First-principles data

VWB$_4$ (Pmma); HSE06; volume 8.2 Å³ per atom
CrPtAl (P6$_3$/mmc); LAK (remark: not the ground state); volume 15.2 Å³ per atom
CsScS$_2$ (P6$_3$/mmc), at 1.5 GPa; vdW-DF3-opt2; volume 24.5 Å³ per atom
NbPtSi (Imma); PBEsol; volume 14.8 Å³ per atom; vs measured: NbPtSi (Pnma): volume = 15.00 Å³/atom (diffraction)